Simulation summary

Within DFT (r2SCAN), O₄SnZn₂ (145̄0) (space group R3̄) is found to have a surface energy of 1.0 J/m2.

CoNi₈ (space group I4/mmm) was studied in r²SCAN+rVV10, where its formation energy equals 0.0 eV/atom.

Within the study of doping limits (r²SCAN, against HSE06's band edges), AlAsGa₂Te₃ (space group Cc) is found to have a p-type doping limit above the valence-band top of -0.05 eV and a n-type doping limit below the conduction-band bottom of 0.45 eV.

Au₂U (space group P6/mmm) was studied in DFT (r2SCAN), where its largest atomic moment equals 2.39 μB, its magnetisation equals 0.00 T, its size of the spin polarisation at Fermi level equals 0.00 % and its lead of parallel spins over the best other order equals -66 meV per magnetic atom. In experiments on it, the ordered moment is 1 μB (for U, 2 K, magnetometry and neutron diffraction).

CsK₂O₈ScV₂ (space group P3̄m1) was studied in hybrid DFT (HSE06), where its computed band gap equals 4.7 eV.

MgMn2(PO4)2 (space group P-1) was studied in r²SCAN+U, where its computed band gap equals 3.9 eV.

Within r²SCAN+D4, AsBi₃Te₆ (space group R3m) is found to have a net magnetic moment of 0.0 μB/atom.

Si_Se in Se₂TeZn₃ (space group Cc) was studied in the study of a defect (r²SCAN+rVV10, against HSE06's band edges), where its defect's formation energy in mid-gap, under the growth that favours it equals 2.15 eV and its defect's formation energy in mid-gap on its cheapest site, under the growth that favours it equals 2.15 eV.

Within DD-r²SCANH with spin-orbit coupling, O₃SiSn (space group P2/c) is found to have an excess of the least direct gap over the band gap by DD-r2SCANH of 0.00 eV.

stannite Cu2ZnGeS4 (space group I-42m) was studied in an optimally tuned hybrid with spin-orbit coupling, where its computed band gap equals 1.8 eV. When it is measured, the band gap is 2.25 eV (stannite, 300 K, direct).

Within DFT (r2SCAN), O₄PRbZn (space group P2₁) is found to have a formation energy of -2.3 eV/atom.

Within HSE06 with spin-orbit coupling where it matters, averaged at 300 K, over all directions, HfN₃Ta (space group Pnma) is found to have a mean hole mass in HSE06 of 0.53 mₑ.

Within DFT (r2SCAN), O₁₂VY₆ (space group R3̄) is found to have a largest atomic moment of 0.16 μB, a magnetisation of 0.05 T, a size of the spin polarisation at Fermi level of 100 % and a lead of parallel spins over the best other order of 13 meV per magnetic atom.

The (211) surface of Ti6Rh7Ga16 (space group Fm-3m) was studied in DFT (r2SCAN), where its surface energy equals 1.5 J/m2.

Within DFT (r2SCAN), FeMg₃Sc₄ (space group P4/mmm) (remark: the magnetic order is undecided) is found to have a net magnetic moment of 0.0 μB/atom.

BaGe₆ (112) (space group Cmcm) was studied in DFT (r2SCAN) (remark: perhaps lowered by a distortion), where its surface energy equals 0.5 J/m2.

Within r²SCAN+rVV10, Mo32SeS63 (space group P3m1) is found to have a volume of 18 Å³/atom.

Within DFT (r2SCAN), Y5Te7 (space group C2/m) is found to have a density of 5.72 g/cm³, an energy above competing phases of 44 meV/atom, a cohesive energy of 4.69 eV/atom and a states at Fermi level of 0.21 per eV per atom.

Within HSEsol, Lu8CoGe3O20 (space group P1) is found to have a largest atomic moment of 3.06 μB, a magnetisation of 0.00 T and a lead of parallel spins over the best other order of -1 meV per magnetic atom.

Within DFT (r2SCAN), BeCoTa₄ (211) (space group P4/mcc) (NSP calculation) is found to have a work function of 4.5 eV.

CdGe₂P₄Zn (space group I4̄) was studied in hybrid DFT (HSE06), where its computed band gap equals 1.9 eV.

Cd₂MgTe₄Zn (space group I4̄) was studied in r²SCAN+rVV10, where its density equals 5.26 g/cm³, its energy above competing phases equals 8 meV/atom and its cohesive energy equals 2.66 eV/atom.

Within DFT (r2SCAN), InMo₃Se₃ (space group P6₃/m) is found to have a bulk modulus of 40 GPa.

Within DFT (r2SCAN), Ga₂PdZr (041) (space group Cmcm) is found to have a work function of 4.2 eV.

Within DFT (r2SCAN), Mg2Nb5O9 (space group P4/mmm) is found to have a volume of 13 Å³/atom.

Ba₂Se₃Te (space group Immm) was studied in r²SCAN+rVV10, harmonic, where its lowest optical phonon at Γ (negative if imaginary) by r2SCAN equals -44 cm⁻¹, its highest phonon at Γ without the LO shift by r2SCAN equals 174 cm⁻¹, its lowest phonon among the waves that double the cell (negative if imaginary) by r2SCAN equals -43 cm⁻¹, its most imaginary phonon (negative, or 0 if there is none) by r2SCAN equals -44 cm⁻¹ and its top of the phonon spectrum by r2SCAN equals 198 cm⁻¹.

Neutral V_Ag in AgGaSeTe (space group Cc) was studied in r²SCAN+rVV10, where its change of the net moment by a vacancy equals 0.00 μB.

CaF₆Sn (space group R3̄) was studied in hybrid DFT (HSE06), where its computed least direct gap equals 8.13 eV and its computed band gap with spin-orbit coupling equals 8.10 eV.

Within r²SCAN+rVV10, AsGeTe₂Zr₂ (space group P4̄m2) is found to have a surface energy of the lowest termination of the easiest face of 0.21 J/m² and a work function of the lowest termination of the easiest face of 4.60 eV.

Within r²SCAN+D4, Se₃Zr (space group P2₁/m) is found to have a computed band gap of 0.7 eV. Measurements on it find an optical gap of 1.25 eV (Se3Zr type).

Within r²SCAN, with faces that a learned potential relaxed and DFT didn't, CaO₅SiSn (space group C2/c) is found to have a formation energy of a 5 nm particle, from slabs that a learned potential relaxed and DFT didn't of -2.608 eV per atom.

Within spin-polarised G0W0@r²SCAN (with PBEsol+U's spin-orbit coupling added), CeMnO₆Sr₂ (space group P2₁/c) (start: r²SCAN) is found to have a band gap by G0W0 from r2SCAN with spin-orbit coupling of 3.69 eV, a splitting of the conduction edge between the spins by G0W0 from r2SCAN with spin-orbit coupling of 0.00 eV and a margin from the conduction edge up to the lowest empty d level by G0W0 from r2SCAN with spin-orbit coupling of 0.00 eV.